Computed values

We ran GGA-PBEsol on InGaAlN3 in Cmc21 and found that its average volume per atom is 12.3 Å³ per atom. When Mo4Se5S3 in Cm (-1% uniaxial strain along [010]) is calculated with rev-vdW-DF2 (remark: doubtful), the conduction-band effective mass is 0.61 mₑ. We ran LDA on Sr2ZrNbO6 in I4/m ((100) plane strained biaxially by +2.4%) and found that its average volume per atom is 13.4 Å³ per atom. Experimentally, unstrained LiAl (δ, cubic, Fd-3m) has a density of 1.725 g/cm³. We ran GGA-PBEsol on beta-LiAl in Fd-3m ((001) plane strained biaxially by +0.75%) and found that its mass density is 1.773 g/cm³, its mean nearest-neighbor separation is 2.743 Å, its shortest bond length from Li to its first coordination sphere is 2.743 Å, its distance from lithium to the furthest atom in its first coordination sphere is 2.743 Å and its out-of-plane strain normal to (001) is -0.840 %. We ran GGA-PBEsol on Mn2FeNi3 in Pmmm (uniaxially strained by -3% along [100]) and found that its D(E) averaged from about 0.2 eV below to about 0.2 eV above EF is 1.252 states/eV per atom, its spin polarization near the Fermi level is 23.08 % and its maximum site-projected spin moment is 2.285 μB. When SnSi2O6 in C2 is calculated with rigid-ion Morse (force field), the average volume per atom is 14.8 Å³ per atom. As measured, SnO2 (P42/mnm) has a band gap of 3.6 eV (n-type). When rutile SnO2 in P42/mnm ((001) plane strained biaxially by +0.8%) is calculated with GLLB-SC, the calculated min. direct gap is 2.931 eV. We ran HSE on ScGa2AlN4 in P3m1 (at 8 GPa) and found that its calculated min. direct gap is 3.888 eV. When NaBiSn2O6 in P4mm is calculated with GGA-PBE, the formation enthalpy is -1.46 eV/atom. When Au5AgSn6 in P-3m1 is calculated with SevenNet-0 (machine-learned potential), the average volume per atom is 23.9 Å³ per atom. We ran GGA-PBEsol on Cd4Zn2SSe5 in P3m1 ((0001) plane strained biaxially by -1%) and found that its conduction-band effective mass is 0.07 mₑ. When HfSnO4 in I41md is calculated with PBEsol+U, the calculated min. direct gap is 1.948 eV. When Mg3Zn3SSe5 in Cm (+1.5% biaxial strain in the (001) plane) is calculated with r²SCAN, the calculated min. direct gap is 2.126 eV. We ran GGA-PBE on Ca2TiMoO6 in P4/mmm and found that its DOS at EF is 0.239 states/eV per atom. In the lab, unstrained GeO2 (P3121) shows a highest zone-centre phonon of 960 cm⁻¹ (Raman). We ran GGA-PBE on α-quartz GeO2 in P3221 (+1.2% biaxial strain in the (0001) plane) (remark: without LO-TO splitting) and found that its highest-frequency Γ mode without LO–TO splitting is 884 cm-1. We ran HSE06@PBE on ordered Mg0.5Cd0.5S0.5Se0.5 in R3m (uniaxially strained by -1.2% along [0001]) and found that its calculated band-gap energy is 2.59 eV. When NaNiO2 in Cmcm (antiferromagnetic order between adjacent (010) planes) is calculated with LDA, the net magnetic moment μ is 0.00 μ_B/atom. We ran PET-OMat-S (machine-learned potential) on CSi7 in P-4m2 and found that its single-crystal elastic constant C44 is 78.88 GPa, its Hill-averaged Poisson ratio is 0.235, its theoretical Vickers hardness (Hv, empirical model) is 9.842 GPa, its longitudinal acoustic velocity (polycrystalline average) is 8.732 km/s, its transverse elastic wave velocity in the polycrystal is 5.142 km/s and its Debye characteristic temperature from elastic data is 652.6 K. We ran rSCAN on TiMn2 in P63/mmc (uniaxially strained by +3% along [1-100]) and found that its D(E) averaged from about 0.4 eV below to about 0.4 eV above EF is 1.188 states/eV per atom. When ordered Hf0.5Ti0.5Te2 in P-4m2 is calculated with revPBE+U, the calculated band-gap energy is 0.00 eV. We ran PET-OMAD-S (machine-learned potential) on a 2D slab of GaTe and found that its in-plane ⟨Y2D⟩ is 54.19 N/m. We ran GGA-PBE on GaScO3 in I4/mcm (remark: without LO-TO splitting) and found that its highest-frequency Γ mode without LO–TO splitting is 957 cm-1. When Fe2Co3Ni3 in P4mm ((110) plane strained biaxially by +1.5%) is calculated with EAM (force field), the average volume per atom is 11.4 Å³ per atom. We ran PBE+D3(BJ) on TiReS2Se2 in P-6m2 (-1.5% biaxial strain in the (0001) plane) and found that its D(E) averaged from about 0.2 eV below to about 0.2 eV above EF is 0.783 states/eV per atom, its spin polarization near the Fermi level is 28.74 %, its strain energy Es is 4.197 meV per atom and its average in-plane stress (tensile positive) is -1.872 GPa.